Q: What does DFT-r2SCAN give for TlBiS2 (space group R-3m)?
A: The bulk modulus B_0 is 46 GPa.
In experiments on it, the bulk modulus is 37.65 GPa (powder, equation of state under pressure).

Task: estimate the phonons at Γ and the response to a field (r2SCAN) result for diaspore-type scandium oxyhydroxide.
Answer: static dielectric constant used in AMSET 11.8 and effective polar optical phonon energy ħω_po 78 meV

Q: What does DFT-r2SCAN give for a (100)-oriented surface of Ta₆Nb₅Rh (space group Immm)?
A: The work function Φ is 4.64 eV.

Q: What does DFT-r2SCAN give for Cs₆RbS (space group C2/c)?
A: The maximum magnetic moment on an individual atom is 0.02 μB, the saturation magnetization is 0.00 T and the Fermi-level spin polarization magnitude is 0.00 %.

Task: estimate the r2SCAN with the gap of HSE06, with independent particles result for SrGe(BO₃)₂ (space group R3̄).
Answer: largest principal value of the long-wavelength refractive index n_∞ 1.73 and single-oscillator energy E_0 12.7 eV

Q: What does the Boltzmann equation for a metal (r2SCAN, scaled by Ziman's formula, with PBEsol's spin-orbit correction) give for HfZrN₂ (space group R3̄m)?
A: The r2SCAN Ziman electron-phonon resistivity at 77 K, SOC-corrected where applicable is 2.32 μΩ·cm.

Q: What does DFT-r2SCAN give for InTi4N3 (space group P63/mmc)?
A: The ρ_calc is 6.12 g/cm3, the energy relative to the most stable decomposition products is -14 meV per atom, the cohesive energy (E_coh) is 6.03 eV/atom and the density of states at the Fermi level is 0.23 per eV per atom.

Task: estimate the isotropic Eliashberg theory in r2SCAN result for Zr₃Cu₄Ga₄ (space group Immm).
Answer: T_c (isotropic Migdal–Eliashberg) 0.0 K

Q: What does strained cells' levels (r2SCAN, without spin-orbit coupling) give for Hf2N2S (space group Immm)?
A: The electron DP constant is 3.7 eV.

Q: What does DFT-HSE06 give for Ba₂HfTiO₆ (space group Fm3̄m)?
A: The theoretical band gap is 4.03 eV.
Experimentally, BaHf0.5Ti0.5O3 (alloy, amorphous) has an optical gap of 4.6 eV (film, direct allowed transition fit, spectroscopic ellipsometry).

Task: estimate the DFT-HSE06 result for SnGeO₄ (space group Cmmm).
Answer: theoretical minimum direct energy gap 3.05 eV

Task: estimate the Boltzmann equation in r2SCAN result for beta-magnesium silicide.
Answer: r2SCAN BTE coherent share of κ_lat at 300 K 1.04 %, ratio of κ_L in the most conductive direction to that in the least conductive at 300 K (Boltzmann transport, r²SCAN) 1.00, minimum principal component of κ_ph(300 K) from the BTE at the r²SCAN level 12.44 W/mK, mean ratio of phonon line width to phonon frequency at 300 K (DFT-BTE, r2SCAN) 1.39 % and Tr(κ_L)/3 (r2SCAN, T = 300 K) 12.4 W/mK
When it is measured, the thermal conductivity is 7.91 W/(m K).

Q: What does DFT-r2SCAN give for VMo₇ (space group P4/mmm)?
A: The ρ_calc is 9.78 g/cm3, the energy relative to the most stable decomposition products is 1 meV per atom, the cohesive energy (E_coh) is 5.55 eV/atom and the density of states at the Fermi level is 0.48 per eV per atom.

Q: What does DD-r2SCANH with spin-orbit coupling give for K2SiAs2 (space group Ibam)?
A: The bandgap difference (lowest direct − fundamental, DD-r2SCANH) is 0.35 eV.

Q: What does derived from AMSET without the carriers' screening of phonons (r2SCAN's bands fitted to HSE06's, with spin-orbit coupling), and from the phonons' Boltzmann equation (r2SCAN+U) give for Cu₂Zn₃Sb₄O₁₆ (space group P1)?
A: The maximum n-type thermoelectric figure of merit at 900 K (κ_L scaled from 300 K) is 0.0232.

Q: What does DFT-r2SCAN give for Y₃InO₆ (space group R3̄)?
A: The elastic shear modulus is 62 GPa and the tensile modulus is 163 GPa.